Formula	Symmetry	System	Theory	Remark	ΔE$_f$ [eV atom⁻¹]	lab value
tetragonal CoGe$_2$	I4/mcm	-	DFT (PBEsol)	-	-0.22	-
Nb2WTe6	C2/m	-	r2SCAN+D3(BJ)	-	-0.36	-
orthorhombic Al$_3$Ca$_2$Ga$_5$	C222	-	HSE06 hybrid DFT	doubtful: it includes the strain energy of another functional's geometry	-0.37	-
Pb2Al2O5	Immm	-	DFT (PBEsol)	-	-1.81	-
triclinic C$_6$H$_{23}$N$_3$NiO$_7$S	P$\bar{1}$	-	rVV10	-	-0.58	-
tetragonal MgO$_6$Sb$_2$	P$\bar{4}$2$_1$m	-	DFT-LDA	doubtful: it includes the strain energy of another functional's geometry	-1.99	MgO6Sb2 (bystromite (tetragonal), P42/mnm): formation enthalpy = -2.007 eV/atom (powder, 298.15 K, high-temperature oxide melt solution calorimetry)
Cd4STe3	P3m1	-	HSE06 hybrid DFT	-	-0.59	-
Mg2HgBeTe4	P3m1	-	r2SCAN meta-GGA	-	-0.61	-
orthorhombic Al$_6$Nb$_2$Ta$_3$	Cmmm	-	PET-OMAD-S (machine-learned potential)	-	-0.21	-
Ta3W3Mo2	Cmm2	-	DFT-LDA	-	-0.06	-
orthorhombic BiLa$_4$Mg$_4$O$_2$P$_3$	Amm2	-	DFT-LDA	doubtful: it includes the strain energy of another functional's geometry	-1.46	-
cubic F$_6$SrW	Fm$\bar{3}$m	starting from the Fm-3m structure	DFT (PBEsol)	-	-2.86	-
orthorhombic BaIn$_5$Pd$_2$	Immm	-	mBEEF	doubtful: it includes the strain energy of another functional's geometry	-0.63	-
CsZn4N2As	P4/mmm	-	optPBE-vdW	-	0.03	-
monoclinic Mg$_3$MoO$_6$	C2/m	-	DFT (PBEsol)	-	-2.46	-
trigonal Ba$_3$OS$_2$	P$\bar{3}$m1	P3m1 chemical order, 17% hetero-pairs	DFT-LDA	doubtful: it includes the strain energy of another functional's geometry	-2.35	-
In6AlSb7	R3m	-	PET-OMAD-S (machine-learned potential)	-	-0.07	-
trigonal HfPt$_2$SSe$_5$	P3m1	-	r2SCAN meta-GGA	doubtful: it includes the strain energy of another functional's geometry	-0.81	-
trigonal Al$_2$Co$_6$IrNi$_3$	P3m1	-	r2SCAN meta-GGA	doubtful: it includes the strain energy of another functional's geometry	-0.14	-
Mg3WCu12	P4/mmm	-	DFT (PBEsol)	-	0.11	-
tetragonal Ge$_2$TiV$_2$	P4/mbm	-	DFT (PBEsol)	-	-0.46	-
Mg3SnSe2Te2	R3m	-	DFT (PBEsol)	-	-0.83	-
Pb3Si13	R3m	-	DFT (PBEsol)	-	0.26	-
hexagonal Ni$_6$SnZn	P$\bar{6}$m2	-	MACE-MPA-0 (machine-learned potential)	-	-0.14	-
Ru4Ni2Pd3	Immm	-	DFT (PBEsol)	-	0.15	-
tetragonal As$_2$GeZn	P$\bar{4}$m2	-	DFT (PBEsol)	-	-0.10	As2GeZn (I-42d): formation enthalpy = -73.2 kJ/mol
rhombohedral Sb$_3$Sn	R$\bar{3}$m	-	SevenNet-0 (machine-learned potential)	-	0.00	-
monoclinic AgGaMgSe$_3$	Cm	-	HSE06 hybrid DFT	doubtful: it includes the strain energy of another functional's geometry	-0.84	-
monoclinic AlCo$_6$Ga$_2$	C2/m	-	HSE06 hybrid DFT	doubtful: it includes the strain energy of another functional's geometry	-0.25	-
trigonal Nb$_2$Pd$_3$S$_8$	P$\bar{3}$m1	-	SCAN+rVV10	-	-0.74	-
tetragonal CrCu$_2$Pd$_5$	I4/mmm	-	AM05	not the ground state; doubtful: it includes the strain energy of another functional's geometry	-0.06	-
tetragonal CrHf$_2$Ir	P4/mmm	-	HSE06 hybrid DFT	-	-0.42	-